Calculated properties

crystal & space group & system & functional & remark & result & experiment \\
\hline
Pb$_{2}$OFCl(110) slab & Cmme & 5.3 Å thick film & PBE & - & surface energy σ 0.28 J/m^2 & - \\
HfZrO4 & P-4m2 & neutral Zr-on-Hf antisite, 24-atom cell, from the pure elements & PBEsol & doubtful: it includes the strain energy of another functional's geometry & E$_{form}$ 0.19 eV & - \\
GeSi2N4 & I-42d & neutral N vacancy, 28-atom cell, from the pure elements & PBE & - & E$_{form}$ 4.04 eV & - \\
tetragonal silicon disulfide & - & - & r2SCAN & - & calculated band gap 3.36 eV & - \\
Rb2SnO2 & P212121 & (100) surface, 11.8 Å film & PBE & - & surface energy σ 0.09 J/m^2 & - \\
Zr$_{2}$Ti$_{2}$NbN$_{5}$(100) slab & C2/m & 8.9 Å thick film & PBEsol & - & nearest-neighbor distance averaged over all atoms 2.046 Å; separation of the film's two opposite outermost atomic planes 7.730 Å; smallest interatomic separation 1.908 Å & - \\
Ni & Fm-3m & (111) surface, 8.0 Å film & MACE-MPA-0 (machine-learned potential) & - & surface energy σ 2.63 J/m^2 & Ni (Fm-3m): mean surface energy 2.385 J/m² (high temperature, printed temperature unit doubtful) \\
baddeleyite-type TaNO(001) slab & - & 5.1 Å thick film & LDA & - & nearest-neighbor distance averaged over all atoms 1.932 Å; separation of the film's two opposite outermost atomic planes 4.596 Å; smallest interatomic separation 1.902 Å & - \\
In$_{3}$NPSb(11$\bar{2}$0) slab & P3m1 & 6.1 Å thick film & PBEsol & - & surface energy σ 0.43 J/m^2 & - \\
TaMoS$_{2}$Se$_{2}$ & P$\bar{6}$m2 & Cl$_\text{S}$, substitution level 1/8 & r2SCAN+D3(BJ) & - & mean density of states in a window of roughly ±0.4 eV centred on E$_{F}$ 0.280 states/eV per atom & - \\
CrTiHfN$_{3}$ & I4mm & - & PBEsol & - & formation energy from the elements -1.48 eV atom⁻¹ & - \\
low-temperature Ni$_{3}$Sn$_{2}$(001) slab & - & 12.3 Å thick film & r2SCAN & - & mean density of states in a window of roughly ±0.2 eV centred on E$_{F}$ 0.598 states/eV per atom & - \\
Zr$_{3}$Ag & P4/mmm & Sc$_\text{Zr}$ (site 1 of 2), 8.33% Sc doping, -1% biaxial strain in the (001) plane & PBEsol & - & lattice parameter a 4.301 Å; cell parameter along the c axis 4.416 Å; ⟨d$_{NN}$⟩ (dopant site, 12-fold coordination) 3.074 Å; ΔV$_{atom}$/V$_{atom}$ 0.298 % & - \\
NbSn$_{2}$S$_{6}$ & P$\bar{3}$m1 & Se$_\text{S}$ (site 1 of 3), substitution level 1/24 & rVV10 & - & lattice parameter a 3.643 Å; cell parameter along the c axis 17.63 Å; ⟨d$_{NN}$⟩ (dopant site, 3-fold coordination) 2.705 Å; ΔV$_{atom}$/V$_{atom}$ 0.821 % & - \\
indium monosulfide (InS) & P$\bar{6}$m2 & free-standing 2D crystal, layer count 1 & LDA & - & calculated smallest direct gap 2.000 eV & bulk InS (β, orthorhombic): smallest direct gap 2.58 eV \\
Hf$_{2}$TaNbTi$_{4}$O$_{16}$ & Imm2 & - & r2SCAN & - & max. atomic spin moment m$_{s}$ 0.435 μ_B & - \\
Ta$_{3}$Nb$_{3}$AsP$_{5}$ & Cm & - & LAK & - & calculated band gap 0.00 eV & - \\
Sn3Ge5Si4 & P3m1 & Al substituting for Sn (next to 3 Ge and 1 Si), 16.7% Al & PBEsol & - & calculated E$_{gap}$ (HOMO-LUMO) 0.000 eV & - \\
Cs$_{2}$YAgF$_{6}$ & Fm$\bar{3}$m & Au$_\text{Ag}$, substitution level 1/4 & r2SCAN & - & lattice parameter a 9.245 Å; ⟨d$_{NN}$⟩ (dopant site, 6-fold coordination) 2.468 Å; ΔV$_{atom}$/V$_{atom}$ 0.744 % & - \\
InGa3O6 & R3 & - & MACE-MPA-0+D3(BJ) (machine-learned potential) & - & formation energy from the elements -1.99 eV atom⁻¹ & - \\
MgCd$_{2}$O$_{3}$ & Cm & - & r2SCAN & doubtful: it includes the strain energy of another functional's geometry & formation energy from the elements -1.72 eV atom⁻¹ & - \\
Rb$_{4}$HCl$_{3}$(110) slab & P4/mmm & 16.2 Å thick film & PBEsol & - & separation of the film's two opposite outermost atomic planes 13.04 Å; smallest interatomic separation 2.925 Å & - \\
C & R-3m & - & r2SCAN+rVV10 & - & volume per atom 8.9 Å3/atom & C (Fd-3m): volume 5.67 Å³/atom (diffraction) \\
BaSrPI & R3m & neutral I interstitial, 28-atom cell, from the pure elements & PBEsol & - & E$_{form}$ -0.03 eV & - \\